Within DFT-r2SCAN, Br3 I1 O2 V2 (P1) is found to have a largest spin moment on one atom of 0.828 μB.
Ba2 La1 O6 Ru1 (R-3) was studied in GAM (remark: not the ground state), where its largest spin moment on one atom equals 2.116 μB. When Ba2 La1 O6 Ru1 (P-1) is measured, the ordered moment is 1.96 μB (powder, for Ru, neutron diffraction).
ruthenium tribromide (C2/m) was studied in r²SCAN+rVV10, where its largest spin moment on one atom equals 0.791 μB. When RuBr3 (BiI3-type honeycomb, R-3) is measured, the ordered moment is 0.74 μB (for Ru, 3 K, neutron powder diffraction).
VSeBr (P21/m) was studied in HSE06+D3(BJ), where its largest spin moment on one atom equals 2.014 μB.
Cr1 H5 K2 (P4/mmm) was studied in r²SCAN+SOC (remark: not the ground state), where its largest spin moment on one atom equals 2.983 μB and its largest orbital moment on one atom, in size equals 0.012 μB.
Within SCAN, Co1 Mn1 Se4 Zn2 (P-42m) (-0.75% [001] uniaxial strain) is found to have a largest spin moment on one atom of 4.268 μB.
Within DFT-r2SCAN, FrRuF6 (R-3) (remark: doubtful: two programs disagree under PBEsol) is found to have a largest spin moment on one atom of 1.840 μB.
tetragonal copper nitroprusside (FeCuC5N6O) (-1.2% isotropic strain within the (001) plane) was studied in DSH, where its largest spin moment on one atom equals 1.116 μB.
copper(II) metasilicate (Pmma) (+0.5% isotropic strain within the (001) plane) was studied in PBEsol+SOC (remark: not the ground state), where its largest spin moment on one atom equals 0.635 μB and its largest orbital moment on one atom, in size equals 0.066 μB.
Rb2MnF5Br (I4mm) was studied in RS-DDH, where its largest spin moment on one atom equals 3.003 μB.
Within DFT-HSE06, Fe2 Pd1 Pt1 (I-4m2) is found to have a largest spin moment on one atom of 3.557 μB.
Within r²SCAN+D3(BJ), Cu2 Ge1 O4 (C2/c) is found to have a largest spin moment on one atom of 0.686 μB. Experimentally, Cu2 Ge1 O4 (I41/amd) has an ordered moment of 0.89 μB (for Cu, 2 K, neutron powder diffraction).
Co1 F6 Sn1 (R-3) was studied in MVS, where its largest spin moment on one atom equals 2.817 μB.
MnTe (Cmc21) (+2.4% biaxial strain in the (100) plane) was studied in DFT (LDA), where its largest spin moment on one atom equals 4.503 μB. As measured, unstrained MnTe (NiAs type, P63/mmc) has an ordered moment of 5 μB (for Mn).
Hf1 Mn2 S6 (P-3m1) was studied in r²SCAN+SOC, where its largest spin moment on one atom equals 3.282 μB and its largest orbital moment on one atom, in size equals 0.001 μB.
Cd2 Cl1 I5 Mn1 (Cm) (-3% [100] uniaxial strain) was studied in PBEsol+SOC, where its largest spin moment on one atom equals 4.351 μB and its largest orbital moment on one atom, in size equals 0.018 μB.
Within SCAN0, Ba2CuNiO4 (C2/m) (-3% biaxial strain in the (001) plane, other dimensions held) is found to have a largest spin moment on one atom of 0.674 μB.
Within DFT-PBEsol, BaCoAsO6 (P312) (on the lattice of BaRhAsO6) is found to have a largest spin moment on one atom of 1.239 μB.
LiCo2GaS4 (I-42m) was studied in PBEsol+U, where its largest spin moment on one atom equals 2.468 μB.
O4 Sn1 V1 (I4_1md) was studied in HSEsol, where its largest spin moment on one atom equals 0.873 μB.
Cs1 Mn1 O4 Rb2 (I-4) (fixed CsRb2ReO4 cell) was studied in HISS, where its largest spin moment on one atom equals 1.685 μB.
Al1 F5 Mn1 (Immm) (+2.4% isotropic strain within the (100) plane) was studied in DFT-r2SCAN, where its largest spin moment on one atom equals 4.427 μB, its energy relative to the unstrained cell equals 9.845 meV/atom and its mean in-plane stress, positive in tension equals 5.168 GPa. Experimentally, unstrained Al1 F5 Mn1 (phase not stated) has an ordered moment of 4.05 μB (for Mn, 1.2 K).
Within TASK, Co1 Ga2 Se4 (I-42m) (+0.75% isotropic strain within the (001) plane) is found to have a largest spin moment on one atom of 2.493 μB.
Ca1 F6 Mn1 (R-3) (+0.5% isotropic strain within the (0001) plane) was studied in DFT-HSE06, where its largest spin moment on one atom equals 2.645 μB.